In experiments on CO2 (alpha-CO2 (cubic), Pa-3), the highest zone-centre phonon is 2344 cm⁻¹ (film, 65 K, infrared transmission spectroscopy). r2SCAN+D3(BJ) predicts that CO2 [#62] (at 1 gigapascals) (remark: without LO-TO splitting) has a top optical phonon of 2423 cm-1.